formula & space group & case & method & remark & result & experiment \\
\hline
Rb2CuVS4 (010) & Fddd & 13.2 Å film & HSE06 & - & mean distance to the nearest neighbour 2.447 Å; distance between the film's outermost nuclei 12.16 Å; shortest distance between two atoms 2.126 Å & - \\
HfTi2Sb & Cmcm & - & MS1 & - & density of states within about 0.2 eV of the Fermi level 0.753 states/eV per atom & - \\
RhNi2Al3 (110) & P4/mmm & 12.3 Å film & r2SCAN & - & density of states within about 0.2 eV of the Fermi level 0.454 states/eV per atom & - \\
MoCr & Pm-3m & - & HSE06 & doubtful: it includes the strain energy of another functional's geometry & formation energy 0.53 eV per atom & - \\
HgCr2O4 & Fd-3m & - & vdW-DF-cx & - & largest spin moment on one atom 2.852 μB & ordered moment 1.74 μB (for Cr, assuming a single magnetic phase, at a low temperature, by neutron diffraction, on a polycrystal) \\
NpFe2Ge2 & I4/mmm & - & rev-vdW-DF2 & doubtful: the run may have ended in a false, metastable or unconverged electronic or spin state & net magnetic moment 0.00 μB per atom & - \\
alpha-sodium aluminium hydride (101) & - & 13.5 Å film & LDA & - & electron affinity 1.54 eV & - \\
ScHf2TaC4 & P2/m & neutral Sc-on-Ta antisite, 32-atom cell & PBEsol & - & density of states within about 0.4 eV of the Fermi level 0.218 states/eV per atom & - \\
lithium niobite & P6_3/mmc & Re replacing Li, 1 in 8 & r²SCAN+D3(BJ) & - & substitution energy 9.35 eV & - \\
ZnN2O6 & Pa-3 & neutral Zn vacancy, 36-atom cell, from the pure elements & SevenNet-l3i5+D3(BJ) (machine-learned potential) & - & formation energy 4.67 eV & - \\
Gd2CCl & R-3m & - & r2SCAN & - & net magnetic moment 3.65 μB per atom & - \\
CaBe2N2 (100) & I4/mcm & 11.1 Å film & r²SCAN+D4 & - & surface energy 2.73 J/m² & - \\